Simulation summary

Formula	Symmetry	Functional	Remark	Result	experiment
orthorhombic HfSnO4	Cmmm	HSE06 hybrid DFT	-	computed smallest valence-to-conduction band separation at the same k-point 4.15 eV; computed energy gap including spin-orbit interaction 4.16 eV; mass density 8.11 g/cm³; energy above the convex hull of competing phases 23 meV atom⁻¹	-
orthorhombic KCuHfS3	Cmcm	HSE06 hybrid DFT	-	computed smallest valence-to-conduction band separation at the same k-point 1.68 eV; computed energy gap including spin-orbit interaction 1.64 eV	optical gap 1.7 eV (roughly, at an unstated temperature, by diffuse reflectance, on a powder)
triclinic MgAlSi10BO24	P1	HSE06 hybrid DFT	-	computed smallest valence-to-conduction band separation at the same k-point 6.39 eV	-
monoclinic TaNbO5	Cc	HSE06 hybrid DFT	-	computed smallest valence-to-conduction band separation at the same k-point 4.54 eV	-
Cu2Mo4O13	P-1	HSE06 hybrid DFT	-	computed smallest valence-to-conduction band separation at the same k-point 1.64 eV	-
ZrCuSiAs-type LaZnAsO	P4/nmm	HSE06 hybrid DFT	-	computed smallest valence-to-conduction band separation at the same k-point 1.32 eV; computed energy gap including spin-orbit interaction 1.20 eV	band gap 1.5 eV (tetragonal ZrCuSiAs-type, quoted from earlier work)
tetragonal BaBe2N2	I4/mcm	HSE06 hybrid DFT	-	computed smallest valence-to-conduction band separation at the same k-point 2.39 eV	-
monoclinic Ba2Sr3O(O2)4	C2/m	HSE06 hybrid DFT	-	computed smallest valence-to-conduction band separation at the same k-point 4.29 eV; computed energy gap including spin-orbit interaction 4.27 eV	-
monoclinic WMo2O8	C2/m	r2SCAN+U+rVV10	-	computed smallest valence-to-conduction band separation at the same k-point 0.61 eV	-
Li2PrNdTe4	P2/m	r2SCAN meta-GGA	4f levels left out	computed smallest valence-to-conduction band separation at the same k-point 0.67 eV; computed energy gap including spin-orbit interaction 0.42 eV	-
cubic Cs3TeF	Pm-3m	HSE06 hybrid DFT	-	computed smallest valence-to-conduction band separation at the same k-point 3.16 eV	-
trigonal GeSi3O	P3	HSE06 hybrid DFT	-	computed smallest valence-to-conduction band separation at the same k-point 1.47 eV	-
trigonal CsScS2	P3121	HSE06 hybrid DFT	-	computed smallest valence-to-conduction band separation at the same k-point 3.70 eV; computed energy gap including spin-orbit interaction 3.64 eV	-
cubic K3Y3Sb4	I-43d	HSE06 hybrid DFT	-	computed smallest valence-to-conduction band separation at the same k-point 1.44 eV; computed energy gap including spin-orbit interaction 1.37 eV	-
monoclinic InGaTe3	Cm	r2SCAN meta-GGA	-	computed smallest valence-to-conduction band separation at the same k-point 0.64 eV; computed energy gap including spin-orbit interaction 0.56 eV	-
hexagonal KCuSe	P63/mmc	HSE06 hybrid DFT	-	computed smallest valence-to-conduction band separation at the same k-point 1.30 eV; computed energy gap including spin-orbit interaction 1.26 eV; mass density 4.08 g/cm³; energy above the convex hull of competing phases -23 meV atom⁻¹	-